First-principles data

BaCaMnF6 [Aea2, orthorhombic]; DFT-r2SCAN; magnetic moment per atom 0.0 μ_B/atom
Cs6CoZnCl10 [I-42m, tetragonal], uniaxial [110] strain of -1.6%; DFT-PBEsol; magnetic moment per atom 0.2 μ_B/atom
Rb2CoAs2O7 [P-421m, tetragonal]; PBE+U; magnetic moment per atom 0.0 μ_B/atom
VNbO4 [Cmmm, orthorhombic], +2% equibiaxial strain in (100), other strain components zero; AM05; magnetic moment per atom 0.3 μ_B/atom
RuCoNiAl3 [P4mm], on the lattice of RuIrNiAl3; DFT-PBEsol; magnetic moment per atom 0.0 μ_B/atom
Li2HfVO4 [P4/mmm, tetragonal]; DFT-PBE; magnetic moment per atom 0.2 μ_B/atom
CoAl [R-3m]; DFT-r2SCAN; magnetic moment per atom 0.5 μ_B/atom
CsPdCoF5 [Imma, orthorhombic]; DFT-r2SCAN; magnetic moment per atom 0.0 μ_B/atom
CrNb3N4 [R-3m, rhombohedral]; DFT-PBE (remark: doubtful); magnetic moment per atom 0.3 μ_B/atom
Mn2Fe2Co [Cm, monoclinic], +1.2% equibiaxial strain in (001); optB88-vdW (remark: doubtful); magnetic moment per atom 0.3 μ_B/atom
spinel MnRh2O4; DFT-r2SCAN; magnetic moment per atom 0.0 μ_B/atom
LiFeS2O8 [C2/m, monoclinic], -0.75% equibiaxial strain in (100); PBE+U; magnetic moment per atom 0.4 μ_B/atom
Mn6SnGe [P4/mmm, tetragonal], uniaxial [100] strain of +1%; DFT (LDA) (remark: not the ground state); magnetic moment per atom 1.8 μ_B/atom
Sn2FeNbO6 [P4/mmm]; DFT-PBE; magnetic moment per atom 0.3 μ_B/atom
NiFe [R-3m]; DFT-PBEsol; magnetic moment per atom 1.6 μ_B/atom [experimental value: Fe0.5Ni0.5 (alloy, Fm-3m): saturation moment per atom 1.65 μB (magnetisation)]
TiTaNi4 [F-43m, cubic]; DFT-PBEsol; magnetic moment per atom 0.0 μ_B/atom
Ir2Co3 [Immm, orthorhombic], -2.25% equibiaxial strain in (001); DFT-PBE; magnetic moment per atom 0.9 μ_B/atom
GdYO2 [R3m, rhombohedral], +2% equibiaxial strain in (0001); DFT-PBE; magnetic moment per atom 2.1 μ_B/atom
MnPtAs [F-43m, cubic], AFM stacking of FM (001) layers; DFT-PBE; magnetic moment per atom 0.0 μ_B/atom
Cs2Cr4O7 [Cm, monoclinic]; DFT-r2SCAN; magnetic moment per atom 0.9 μ_B/atom
NbVP [Pnma]; DFT-PBE; magnetic moment per atom 0.0 μ_B/atom
CuFeOTe [P4/nmm, tetragonal], +1.2% equibiaxial strain in (001); rev-vdW-DF2; magnetic moment per atom 0.9 μ_B/atom
PtCoNi6 [R-3m, rhombohedral]; WC; magnetic moment per atom 0.7 μ_B/atom
Mn2SeTe [P-4m2], on the lattice of Zn2SeTe; DFT-PBE; magnetic moment per atom 2.4 μ_B/atom
VNbS4 [P-6m2], -1.2% biaxial strain in the (0001) plane; HSEsol; magnetic moment per atom 0.3 μ_B/atom
VPtS2Se2 [P-3m1, trigonal]; r2SCAN+rVV10; magnetic moment per atom 0.2 μ_B/atom
half-Heusler IrMnSb, uniaxial [001] strain of -1.2%; DFT-PBEsol; magnetic moment per atom 1.0 μ_B/atom [experimental value: unstrained IrMnSb (C1_b half-Heusler, F-43m): saturation moment per atom 1.27 μB]
Mn2Pt2GaBi [R3m, rhombohedral], FM spin arrangement; DFT-PBEsol; magnetic moment per atom 1.3 μ_B/atom
NaNiSnO4 [Pmc21]; PBE+U; magnetic moment per atom 0.1 μ_B/atom
Mo3Fe3Sn2 [Amm2]; DFT-PBE; magnetic moment per atom 0.9 μ_B/atom
CdVO3 [P4mm, tetragonal], in the PbVO3 lattice; DFT-PBEsol; magnetic moment per atom 0.2 μ_B/atom [experimental value: CdVO3 (Pnma): net moment 0.2 μB/atom (roughly, at 2 K, by SQUID magnetometry, on a polycrystal)]
CuMnCl4 [Cmmm, orthorhombic]; revPBE; magnetic moment per atom 0.7 μ_B/atom